r2SCAN meta-GGA run on Sr2ZrO4(101) (Pbam, orthorhombic) finished: surface energy per unit area = 0.9 J m⁻²
r2SCAN meta-GGA run on LuAsSe (Pnma, orthorhombic) finished: density = 8.58 g/cm^3, energy relative to competing phases = 10 meV/atom, atomisation energy per atom = 4.77 eV atom⁻¹, Fermi-level density of states = 0.01 per eV per atom
r2SCAN meta-GGA run on Bi (Fm-3m, cubic), no spin finished: density = 11.08 g/cm^3, atomisation energy per atom = 1.97 eV atom⁻¹, Fermi-level density of states = 0.698 per eV per atom [experiment: Bi (R-3m): cohesive energy 207.1 kJ/mol (atomisation enthalpy at 298 K); Bi (native bismuth, R-3m): density 9.8 g/cm³]
r2SCAN meta-GGA run on YbNiH3 (Pm-3m) finished: V/N = 8 Å³/atom
r2SCAN meta-GGA run on PtZn4(231) (I4/m, tetragonal) finished: work function Φ = 4.4 eV
r2SCAN+rVV10 run on Y2Cu2Ge3 (Cmcm, orthorhombic) finished: incompressibility = 105 GPa
r2SCAN meta-GGA run on Ag3Ge5P6 (I-43m, cubic) finished: V/N = 20 Å³/atom [experiment: volume 19.64 Å³/atom (diffraction)]
r2SCAN+D4 run on GeSb4Se4 (P-3m1) finished: formation energy from the elements = -0.2 eV atom⁻¹
r2SCAN+rVV10 run on Rb4HfSe4 (P42/nmc, tetragonal) finished: incompressibility = 20 GPa
r2SCAN meta-GGA run on Sn2Ge2O7 (P-1, triclinic) finished: formation energy from the elements = -1.7 eV atom⁻¹
r2SCAN meta-GGA run on TiIrZn2 (I4/mmm, tetragonal) finished: density = 11.01 g/cm^3, atomisation energy per atom = 4.11 eV atom⁻¹, Fermi-level density of states = 0.364 per eV per atom
r2SCAN meta-GGA run on La9Ni2In3 (P-3m1, trigonal) finished: shear modulus = 18 GPa, Young's modulus E = 45 GPa
G0W0 with spin-orbit coupling run on Ca2HfO4 (Pbam) finished: computed energy band gap = 6.3 eV
r2SCAN meta-GGA run on Ti4N (Cmmm, orthorhombic), single silver impurity atom finished: enthalpy of solution of Ag = 1.22 eV, solution enthalpy ΔH_sol of Ag at the solid solubility limit = 1.35 eV, Ag impurity relaxation volume Ω_rel = 0.2 Å³
an optimally tuned hybrid run on C2H2N6 (P21/c, monoclinic) finished: computed energy band gap = 6.5 eV
PET-MAD, by classical dynamics at 300 K run on BiTh3Te2 (P4/mmm), temperature: 1200 finished: linear expansion coefficient α at room temperature from uMLIP molecular dynamics = 15.1 10⁻⁶/K
r2SCAN meta-GGA run on Mg3HgTe4 (I-42m, tetragonal) finished: magnetic moment = 0.0 μB per atom
r2SCAN meta-GGA run on HfTaSi(001) (Fmmm, orthorhombic) finished: surface energy per unit area = 2.6 J m⁻²
r2SCAN, harmonic run on V2B (I4/mcm, tetragonal) finished: lowest zone-center optical phonon frequency from r2SCAN (imaginary modes shown as negative) = -214 cm^-1, highest zone-centre mode frequency from r²SCAN, neglecting LO–TO splitting = 634 cm^-1, lowest wavenumber of the cell-doubling phonons calculated with r2SCAN (negative if imaginary) = -106 cm^-1, r2SCAN most negative phonon frequency (0 if no imaginary modes) = -214 cm^-1, upper limit of the r2SCAN phonon spectrum = 634 cm^-1
r2SCAN+rVV10 run on CsMg4P3 (P4/mmm, tetragonal) finished: V/N = 25 Å³/atom
r2SCAN meta-GGA run on rock-salt ZrS finished: incompressibility = 141 GPa
r2SCAN meta-GGA run on ZrAuGa (P-6m2, hexagonal) finished: magnetic moment = 0.0 μB per atom
r2SCAN+rVV10 run on GaSe2 (C2/m, monoclinic) finished: formation energy from the elements = -0.4 eV atom⁻¹
r2SCAN meta-GGA run on YV3O9 (C2221, orthorhombic) finished: incompressibility = 51 GPa
r2SCAN meta-GGA run on MgCrO4 (I41/a, tetragonal) finished: density = 3.75 g/cm^3, energy relative to competing phases = 134 meV/atom, atomisation energy per atom = 4.89 eV atom⁻¹
r2SCAN meta-GGA run on B2 AuZn, neutral zinc vacancy, Zn-rich finished: E_f = 0.5 eV
HSE06 hybrid DFT run on La2MgCrO6 (P-1) finished: computed energy band gap = 2.2 eV
r2SCAN meta-GGA run on La3Zn3Si2 (Cmcm) finished: V/N = 24 Å³/atom
r2SCAN meta-GGA run on Ag3BiTe3 (R-3, rhombohedral) finished: density = 7.54 g/cm^3, energy relative to competing phases = 30 meV/atom, atomisation energy per atom = 2.66 eV atom⁻¹
r2SCAN+rVV10 run on Y4BiTe3 (R-3m) finished: average surface energy of the equilibrium crystal shape = 0.63 J m⁻², Wulff area fraction of the main facet family = 86 %, flatness of the Wulff construction = 1.045, Wulff shape elongation = 1, sphericity of the equilibrium crystal shape = 0.82, energy of formation of a 5 nm nanocrystal = -1.284 eV atom⁻¹
r2SCAN meta-GGA run on AcGaO3(210) (Pm-3m, cubic) finished: surface energy per unit area = 1.4 J m⁻²
HSE06 with spin-orbit coupling where it matters, averaged at 300 K, over all directions run on BeZnSi2P4 (I-4, tetragonal) finished: ⟨mh*⟩ (HSE06) = 0.53 mₑ